M-type yttrium tantalate; r2SCAN meta-GGA; lattice constant a: 6.995 Å; lattice constant b: 10.97 Å; lattice constant c: 5.066 Å; density: 7.513 g/cm³; mean distance to the nearest neighbour: 1.965 Å; β of the conventional cell: 130.6 °; vs experiment: b = 10.922 Å (powder X-ray diffraction, on the paper's own axes); YTaO4 (phase not stated): density 7.5 g/cm³ (Nb-activated phosphor)
Mo2WGe6(100) surface (Fmmm), 9.3 Å thick layer; r2SCAN meta-GGA; density of states within about 0.2 eV of the Fermi level: 0.618 states/eV per atom
Zr3SSe5 (P3m1), Nb at the Zr position (site 1 of 3), 1 of 12 replaced; r²SCAN+D3(BJ); substitution energy: 2.46 eV
In2CuSbSe2 (F222); BEEF-vdW; reflectance at 589 nm: 34.94 %; refractive index at 589 nm: 3.595; extinction coefficient at 589 nm: 0.994; refractive index at 193 nm: 1.165; extinction coefficient at 193 nm: 2.163
CuPd2Ca2, (100) surface slab, ~7 Å thick, indexed on the ordered crystal's axes, outermost Ca replaced by Mg; HSE06 hybrid DFT; calculated band gap: 0.00 eV
Co8Mo(110) surface (I4/mmm), 15.8 Å thick layer; DFT (PBEsol); magnetic moment: 1.05 μB per atom
ZrPdSn (P63/mmc); DFT (PBEsol); bulk modulus: 139 GPa
Eu2Mg4SiGe3 (Amm2); BEEF-vdW; magnetic moment: 1.43 μB per atom
AlInBP3(010) surface (Imm2), 3.7 Å thick layer; HSEsol; electron affinity: 3.61 eV
Mn4CrO8 (C2/m), neutral Mn interstitial, 26-atom cell, from the pure elements; r²SCAN+rVV10 (remark: not the ground state); formation energy: -2.83 eV
AlB4N5 (I-4), neutral interstitial O, 30 atoms per supercell; evGW0@r²SCAN; calculated widest gap near the Fermi level: 5.676 eV; calculated gap between filled and empty levels: 5.676 eV
NbAu2 (I4/mmm), Zr substituting for Nb, 1 in 9; r2SCAN meta-GGA; substitution energy: -1.08 eV
CuPt3Sc2Si4 (P-4m2), neutral Si interstitial, supercell size: 40 atoms, reference: pure elements; DFT (PBEsol); formation energy: 2.06 eV
PtCrMo2N (P4/mmm), neutral Mo vacancy, supercell size: 30 atoms, reference: pure elements; r²SCAN+rVV10 (remark: doubtful: it includes the strain energy of another functional's geometry); formation energy: 1.12 eV
Mo3NbSe6Te2 (P3m1), neutral Te vacancy (site 2 of 2), supercell size: 36 atoms, reference: pure elements; PET-OMAD-S (machine-learned potential) (remark: doubtful: it includes the strain energy of another functional's geometry); formation energy: 2.41 eV
wurtzite gallium phosphide (P6_3mc), Cl at the P position, 1 of 18 replaced; r²SCAN+SOC (remark: doubtful: it includes the strain energy of another functional's geometry); substitution energy: 2.29 eV
ordered Ga0.5Al0.5Bi(11-20) surface (R3m), 9.0 Å thick layer; HSE06 hybrid DFT; calculated smallest direct gap: 0.906 eV
FeHfB4(010) surface (Cmmm), 9.0 Å thick layer; WC (remark: doubtful: it includes the strain energy of another functional's geometry); surface energy: 3.26 J/m²
CoIr3, (100) surface slab, ~8 Å thick; DFT (PBEsol); lattice constant a: 3.745 Å; lattice constant b: 7.513 Å; mean distance to the nearest neighbour: 2.562 Å; height between the outermost atoms: 5.505 Å
Sc6As5Se (C2/m), (010) surface, 17.2 Å film; r2SCAN meta-GGA; mean distance to the nearest neighbour: 2.682 Å; distance between the film's outermost nuclei: 15.71 Å; shortest distance between two atoms: 2.592 Å
Ba3Ga4Si2 (C2/m); DFT (PBEsol); density of states within about 0.4 eV of the Fermi level: 0.510 states/eV per atom
ScLa3O6 (R-3), neutral Sc vacancy (site 2 of 2), supercell size: 40 atoms, reference: pure elements; SevenNet-0 (machine-learned potential); formation energy: 12.92 eV
V2PdTe6 (C2/m); r²SCAN+rVV10; magnetic moment: 0.37 μB per atom
ordered Sn0.4Ge0.3Si0.3 (Cm); r2SCAN meta-GGA; density of states within about 0.4 eV of the Fermi level: 0.136 states/eV per atom